Compound & Symmetry & System & Functional & Remark & Result & measured \\
\hline
tetragonal Sr2MgMoO6 & - & electrons in the conduction band & HSE06 + SOC & - & Seebeck coefficient at 300 K and a carrier concentration of 1e+18 cm⁻³ -629 μV/K; Seebeck coefficient at 300 K and a carrier concentration of 1e+19 cm⁻³ -432 μV/K; Seebeck coefficient at 300 K and a carrier concentration of 1e+20 cm⁻³ -242 μV/K; Seebeck coefficient at 300 K and a carrier concentration of 1e+21 cm⁻³ -98 μV/K & - \\
KLiMn2Si4O12 & C2/m & at 600 K & r²SCAN+U & - & phonon frequency below which 50% of the heat is carried for a grain size of 100 nm 146 1/cm; phonon frequency below which 90% of the heat is carried for a grain size of 100 nm 473 1/cm & - \\
olivine-type Mg2SnS4 & - & - & r²SCAN & - & Fröhlich α (holes) 2.27; binding energy E_pol of a hole polaron 98 meV; polaron mass for holes 2.8 m0; average longitudinal optical (LO) phonon energy 42 meV & - \\
NiCr5S8 & P2/m & - & r²SCAN & - & rms displacement of S along the a axis at 298 K 0.075 Å; u_rms(S) along b at 298 K 0.074 Å; square root of the c-axis mean-square displacement (MSD) of S at 298 K 0.080 Å & - \\
BaGa2B2O7 & Cmcm & - & r²SCAN & - & temperature derivative of thermal pressure in the a direction at 300 K 1.6 MPa/K; compressive thermal stress along b per unit temperature rise in a fixed cell at 300 K 1.4 MPa/K; thermal pressure slope ∂P_th/∂T along c at 300 K 1.9 MPa/K & - \\
MnInO3 & P63cm & - & r²SCAN+U & without LO-TO splitting & highest optical phonon frequency at Γ 731 1/cm & highest zone-centre phonon = 680 cm⁻¹ (hexagonal ferroelectric P6_3cm, 10 K, polarised Raman spectroscopy) \\
La2MgZnS5 & Cmc21 & at 300 K & r²SCAN & - & cubic anharmonic force as a percentage of the harmonic force at classical thermal displacements 18; four-phonon percentage of the total scattering rate of heat-carrying phonons 5; percentage of lattice thermal conductivity from wave-like tunnelling 11 & - \\
ZnGeAsP & R3m & - & r²SCAN & may be too low, without LO-TO splitting & frequency of the highest phonon mode 395 1/cm & - \\
BiGa2BO6 & C2/c & hole carriers & HSE06 + SOC & - & Seebeck coefficient at 900 K and a carrier concentration of 1e+18 cm⁻³ 752 μV/K; Seebeck coefficient at 900 K and a carrier concentration of 1e+19 cm⁻³ 553 μV/K; Seebeck coefficient at 900 K and a carrier concentration of 1e+20 cm⁻³ 355 μV/K; Seebeck coefficient at 900 K and a carrier concentration of 1e+21 cm⁻³ 160 μV/K & - \\
La2MnInSe5 & Cmc21 & - & r²SCAN+rVV10 & has imaginary modes; may be too low, without LO-TO splitting & frequency of the highest phonon mode 224 1/cm & - \\
Rb2NaAl6F21 & C2 & - & r²SCAN & - & n for E ∥ (θ = 4° from z, φ = 0° from x) 1.364; n for E ∥ (θ = 86° from z, φ = 180° from x) 1.369; refractive index for light polarized along the b axis 1.370 & - \\
Ag3P11 & Cm & - & r²SCAN & - & Frohlich parameter (hole) 0.067; dimensionless Fröhlich coupling strength for conduction electrons 0.080 & - \\
NaTiF4 & Pbcn & - & r²SCAN+U & - & rms displacement of F along the a axis at 298 K 0.131 Å; u_rms(F) along b at 298 K 0.123 Å; square root of the c-axis mean-square displacement (MSD) of F at 298 K 0.119 Å & - \\
HfTi2Ni3PdAs4 & Pm & - & HSE06 + SOC & - & intrinsic conductivity per unit relaxation time (σ/τ) along the best-conducting principal axis at T = 300 K 31 ×10¹⁸ per Ω m s; intrinsic conductivity per unit relaxation time (σ/τ) along the best-conducting principal axis at T = 600 K 34 ×10¹⁸ per Ω m s; intrinsic conductivity per unit relaxation time (σ/τ) along the best-conducting principal axis at T = 900 K 40 ×10¹⁸ per Ω m s; relaxation-time-normalized conductivity at 300 K (undoped, second-highest principal value) 12 ×10¹⁸ per Ω m s; relaxation-time-normalized conductivity at 600 K (undoped, second-highest principal value) 15 ×10¹⁸ per Ω m s; relaxation-time-normalized conductivity at 900 K (undoped, second-highest principal value) 17 ×10¹⁸ per Ω m s & - \\
Cu2MoO4 & Fd-3m & - & r²SCAN & - & ν of the strongest IR band 716 1/cm; I_IR of the strongest band 2464 km/mol; summed IR intensity ΣI_IR 2751 km/mol; ω_LO,max 748 1/cm & - \\
Ag2Zn(CO3)2 & R-3 & 300 K & r²SCAN & - & phonon frequency below which 50% of the heat is carried 46 1/cm; phonon frequency below which 90% of the heat is carried 191 1/cm & - \\
SrB2S4 & P21/c & - & r²SCAN & - & mean atomic volume 19 A^3/atom & volume = 18.67 Å³/atom (diffraction) \\
Ta3W & Immm & - & r²SCAN & - & phonon free energy at 50 K 25 meV atom⁻¹; phonon free energy at 100 K 21 meV atom⁻¹; phonon free energy at 200 K 0.0 meV atom⁻¹; phonon free energy at 298 K -33 meV atom⁻¹; phonon free energy at 600 K -177 meV atom⁻¹; phonon free energy at 1000 K -428 meV atom⁻¹ & - \\
NaSm3GeS7 & P63 & 600 K & r²SCAN & - & κ_L 1.2 W/m·K; isotopically pure lattice thermal conductivity 1.2 W/m·K; lattice thermal conductivity κ_L for 100 nm grains 0.96 W/m·K; phonon thermal diffusivity 0.62 mm²/s; C_V per unit volume 1.87 MJ/(m³ K); anharmonic linewidth/frequency (heat-capacity-weighted, %) 4.0 & - \\
TlCuHfS3 & Cmcm & - & HSE & - & electronic contribution to the dielectric constant 7.86; refractive index 2.80; birefringence δ 0.291; sub-gap reflectivity R 0.225; electronic contribution to the polarizability 21.4 Å³ per formula unit & - \\
Ga2GeSe & I-42d & - & r²SCAN & - & maximum thickness-shear electromechanical coupling coefficient k² 3.2 %; max. e31,f (clamped film) 0.45 C/m²; max. energy harvesting FoM 1.5 GPa & - \\
Y2InSbO7 & Imma & - & r²SCAN & without LO-TO splitting & highest optical phonon frequency at Γ 806 1/cm & - \\
MgSbF6 & R-3 & - & r²SCAN & - & mean on-site interatomic force constant (IFC) for Mg 170 N/m; mean on-site interatomic force constant (IFC) for Sb 405 N/m; mean on-site interatomic force constant (IFC) for F 93 N/m & - \\
TlMnF4 & C2/c & - & r²SCAN+U & - & E_f -2.6 eV atom⁻¹ & - \\
MgBeSi2P4 & I-4 & electrons & HSE06 + SOC & - & Seebeck coefficient at 300 K and a carrier concentration of 1e+18 cm⁻³ -371 μV/K; Seebeck coefficient at 300 K and a carrier concentration of 1e+19 cm⁻³ -184 μV/K; Seebeck coefficient at 300 K and a carrier concentration of 1e+20 cm⁻³ -76 μV/K; Seebeck coefficient at 300 K and a carrier concentration of 1e+21 cm⁻³ -34 μV/K & - \\
pyrochlore Ca2Sb2O7 & - & hole carriers & r²SCAN + SOC & The undoped crystal's own electrons and holes change the coefficient by 10 μV/K or more up to 10¹⁹ per cm³ at 600 K and up to 10²⁰ at 900 K, and the second set's often at heavier doping and lower temperature too. Those values, of which some even have their sign reversed, hang on the gap, and on giving electrons and holes the same relaxation time. r2SCAN usually makes a gap too narrow. HSE06 gives these bands a gap of 1.44 eV & Seebeck coefficient at 600 K and a carrier concentration of 1e+18 cm⁻³ -176 μV/K; Seebeck coefficient at 600 K and a carrier concentration of 1e+19 cm⁻³ 563 μV/K; Seebeck coefficient at 600 K and a carrier concentration of 1e+20 cm⁻³ 415 μV/K; Seebeck coefficient at 600 K and a carrier concentration of 1e+21 cm⁻³ 219 μV/K & - \\
Al2Sn(BO3)2F2 & I41/amd & 600 K & r²SCAN & - & a-axis lattice thermal conductivity 2.1 W/m·K; lattice thermal conductivity along the b axis 2.1 W/m·K; lattice thermal conductivity along [001] 2.2 W/m·K & - \\
K3MnH5 & I4/mcm & - & HSE & - & electronic contribution to the dielectric constant 2.84; refractive index 1.69; birefringence δ 0.011; sub-gap reflectivity R 0.065; electronic contribution to the polarizability 15.0 Å³ per formula unit & - \\
La5Mo2O12 & P1 & - & r²SCAN+U & - & frequency of the highest phonon mode 730 1/cm; average phonon frequency 303 1/cm; Debye characteristic temperature from the first moment of the phonon spectrum 582 K; largest gap in the phonon spectrum 16 1/cm; vibrational energy at 0 K 56.4 meV atom⁻¹; mass-specific isochoric heat capacity at 298 K 0.359 kJ/(kg K) & - \\
Ga4SnO8 & C2/m & - & r²SCAN & without LO-TO splitting & highest optical phonon frequency at Γ 777 1/cm & - \\
SrLaCuTe2S & Cmcm & - & HSE06 + SOC & - & intrinsic charge-carrier density (n_i, 600 K) 9.9e+14 cm⁻³; intrinsic charge-carrier density (n_i, 900 K) 6.6e+16 cm⁻³ & - \\
TiPdPtAu & I-4m2 & - & PBEsol + SOC & - & ħω_p 4.1 eV; square root of the mean-square Fermi velocity 0.51 ×10⁶ m/s; D(E_F) including both spins 0.38 per eV per atom; total e–ph coupling constant 0.16; transport e-ph coupling strength (λ_tr) 0.17; energy below which phonons contribute 50% of the transport coupling constant λ_tr 19 meV & - \\